DFT results

rhombohedral GaMoTe2Se (R3m, rhombohedral) by r²SCAN+rVV10 → volume 25.4 Å³/atom
tetragonal LaMgPd2Al (P4/nmm, tetragonal) by r²SCAN → volume 20.8 Å³/atom
tetragonal Co3Ni2Al3 (P4/mmm, tetragonal) by r²SCAN → volume 11.6 Å³/atom
orthorhombic Y3CBi (Cmmm, orthorhombic) by r²SCAN → volume 24.3 Å³/atom
triclinic Er8WMo7O24 (P1, triclinic) by r²SCAN+U → volume 12.1 Å³/atom
triclinic SrLa2W2ReN9 (P-1, triclinic) by r²SCAN → volume 17.7 Å³/atom
monoclinic niobium oxide triiodide (C2, monoclinic) by r²SCAN+rVV10 → volume 31.3 Å³/atom
rhombohedral Sn3Te4 (R-3m, rhombohedral) by r²SCAN+rVV10 → volume 31.8 Å³/atom
rhombohedral Co3NiAlSi3 (R3, rhombohedral) by r²SCAN → volume 10.9 Å³/atom
triclinic Sr2Ca3V3O13 (P-1, triclinic) by r²SCAN+rVV10 → volume 13.8 Å³/atom
Cs8K4LiAg5BiTa5Te24 (F222) by r²SCAN+rVV10 → volume 38.9 Å³/atom
rhombohedral InGaS3 (R3m, rhombohedral) by r²SCAN+rVV10 → volume 21.9 Å³/atom
La23ThOTe46 (P1) by r²SCAN → volume 32.7 Å³/atom
monoclinic uranyl sulphate (P21/c, monoclinic) by r²SCAN+rVV10 → volume 14.7 Å³/atom; vs observed: volume 15.08 Å³/atom (diffraction)
orthorhombic vanadium(II) phosphate (Cmce, orthorhombic) by HSE06 → volume 10.3 Å³/atom
orthorhombic Cs2NiPt3Ge4 (C222, orthorhombic) by r²SCAN → volume 25.2 Å³/atom
monoclinic bismuth tetroxide (C2/c, monoclinic) by HSE06 → volume 14.9 Å³/atom; vs observed: volume 13.98 Å³/atom (diffraction)
monoclinic Sr2Y2(CN2)5 (C2/m, monoclinic) by r²SCAN → volume 14.5 Å³/atom
Mg2IrSi (R3m) by r²SCAN → volume 17.0 Å³/atom
GeSb6Te2 (P-3m1) by r²SCAN+D4 → volume 29.3 Å³/atom
MgUHf22O24N16 (Pm) by r²SCANh → volume 13.9 Å³/atom
rhombohedral Bi12In19RhO48 (R-3, rhombohedral) by r²SCANh → volume 14.6 Å³/atom
rhombohedral In3SbO6 (R-3, rhombohedral) by r²SCAN → volume 15.3 Å³/atom
monoclinic aluminium arsenite (C2/c, monoclinic) by r²SCAN+rVV10 → volume 10.8 Å³/atom